We ran rev-vdW-DF2 on MoSbI (space group P-6m2, #187) and found that its density of states within about 0.2 eV of the Fermi level is 1.083 states/eV per atom.
We ran HSE06@PBE on WSnNa2O6 (space group R-3, #148) and found that its theoretical smallest direct gap is 4.888 eV.
When AlB3N4 (space group Pmm2, #25) (P = 1 GPa) is calculated with HSE06+D3(BJ), the theoretical band gap is 3.7 eV.
We ran HSE06@PBE on GeSiO4 (space group P63, #173) and found that its theoretical band gap is 6.1 eV.
We ran PBEsol on AlScPAs (space group Pmm2, #25) and found that its formation energy is -0.6 eV/atom.
When MoNbS3Se (space group P3m1, #156) (+2.4% (10-10) biaxial strain, out-of-plane dimension fixed) is calculated with GFN1-xTB (tight binding), the density of states within about 0.2 eV of the Fermi level is 0.788 states/eV per atom, the energy relative to the unstrained cell is 7.094 meV/atom and the mean in-plane stress, positive in tension is 2.497 GPa.
We ran r2SCAN on Nd2CuO4-type PdLa2O4 (P = 4 GPa) and found that its volume is 14 Å³/atom. Experimentally, PdLa2O4 (I4/mmm) at ambient pressure has a volume of 14.82 Å³/atom (diffraction).
We ran PET-OMAD-S (machine-learned potential) on Zn5MgS4Te2 (space group P3m1, #156) ((0001) in-plane biaxial strain of +4.5%) and found that its volume is 24 Å³/atom.
When SnHfZn2O6 (space group R3, #146) (applied [0001]–[11-20] shear of +4.5%) is calculated with r2SCAN, the mean electron effective mass is 0.30 m_e.
We ran PET-OMat-S (machine-learned potential) on LiCs2Te3 (space group Cmcm, #63) and found that its lowest optical phonon at the zone centre (negative if imaginary) is -167.2 cm⁻¹.
We ran PBE on vanadium(IV) oxide(B) (space group C2/m, #12) (remark: doubtful) and found that its largest spin moment on one atom is 0.895 μB.
When a sheet of vanadium(III) oxide bromide (+1.5% in-plane biaxial strain) is calculated with PBEsol, the theoretical band gap is 0.0 eV.
We ran HSE06@PBE on GeBi2Sb2Se7 (space group P3m1, #156) (+1% (0001) biaxial strain, out-of-plane dimension fixed) (remark: doubtful: the step to a band edge, which was taken from another method's bands, may not hold here) and found that its theoretical band gap is 0.4 eV.
We ran SevenNet-l3i5 (machine-learned potential) on Na6Se2O8FCl (space group Fm-3m, #225) and found that its volume is 16 Å³/atom.
When TiMoCoAl (space group Pmmm) (+3% biaxial strain in the (010) plane) is calculated with PET-OMat-S (machine-learned potential), the energy relative to the unstrained cell is 19.29 meV/atom and the mean in-plane stress, positive in tension is 7.088 GPa.
We ran PBEsol on Ni2PdPtFe4 (space group Pmm2, #25) ((100) in-plane biaxial strain of -1.5%) and found that its lattice constant a is 3.678 Å, its lattice constant b is 3.600 Å, its lattice constant c is 7.235 Å, its density is 11.13 g/cm³, its mean distance to the nearest neighbour is 2.538 Å and its shortest distance from Ni to its first shell of neighbours is 2.525 Å.